Computed values

## rhombohedral Zr3Si3N8 (space group R3)
MACE-MPA-0+D3(BJ) (machine-learned potential) results
volume: 12 Å³ per atom

## monoclinic ordered GeS0.4Se0.6 (space group C2/m)
MACE-MPA-0 (machine-learned potential) results
VRH shear modulus G: 32.33 GPa
Hill Young's modulus EH: 82.98 GPa
Voigt-Reuss-Hill Poisson ratio ν_VRH: 0.283
isotropic aggregate VP: 4.589 km/s
speed of sound (shear waves, polycrystal): 2.523 km/s
Debye temperature derived from elastic moduli: 300.1 K

## cubic NiCu2 (space group Fm-3m)
PBEsol results
volume: 13 Å³ per atom

## tetragonal Fe3Co2Pd (space group P4/mmm), on the lattice of Fe3Co2Ni
PBEsol results
net magnetic moment μ: 2.0 μB/atom

## zincblende carborundum
PET-OMAD-S (machine-learned potential) results
relative energy E_rel vs. the P63mc (form 1) polymorph: -2.40 meV atom⁻¹

## BiAs5Se2Te7, sheet
r²SCAN results
valence band maximum below the vacuum level: 5.2 eV

## Sc2TaVO8 (space group I-4)
PBEsol results
electron effective mass: 3.26 mₑ

## rhombohedral Na2TaNbO6 (space group R3), +1.5% uniaxial strain along [0001]
PBE results
remark: doubtful
shortest Na–neighbor distance in the first coordination shell: 2.457 Å

## stannite Cu2CoSiS4, -0.8% biaxial strain in the (001) plane
PBEsol results
volume: 17 Å³ per atom
observed: unstrained Cu2CoSiS4 (I-42m): volume = 17.87 Å³/atom (diffraction)

## wurtzite AlN (space group P63mc), +0.75% uniaxial strain along [11-20]
PBE results
volume: 11 Å³ per atom
observed: unstrained AlN (P63mc): volume = 10.43 Å³/atom (diffraction)

## monoclinic ordered Ge0.75Si0.25O2 (space group P2/m), -1% biaxial strain in the (100) plane
PET-MAD-S 1.6+D3(BJ) (machine-learned potential) results
volume: 9 Å³ per atom

## Cd3S2Se (space group P2/m), -2.4% biaxial strain in the (001) plane, other dimensions held
PET-MAD-S 1.6 (machine-learned potential) results
ΔE vs. the undeformed cell: 13.76 meV atom⁻¹
average of the two in-plane principal stresses (tension taken as positive): -4.612 GPa

## cubic MgAu2 (space group Fd-3m)
PBEsol results
electronic density of states near the Fermi level (within about 0.2 eV): 0.419 states/eV per atom

## monoclinic Zr2TiPtSi4 (space group Pm), -1% biaxial strain in the (001) plane
PBE results
volume: 17 Å³ per atom

## monoclinic CdMnSe2 (space group Cm), +1.6% biaxial strain in the (010) plane, other dimensions held
LDA results
electron effective mass: 0.14 mₑ

## Cs2AlGaS4 (space group C2), +1.2% biaxial strain in the (001) plane
MS2 results
electron effective mass: 0.43 mₑ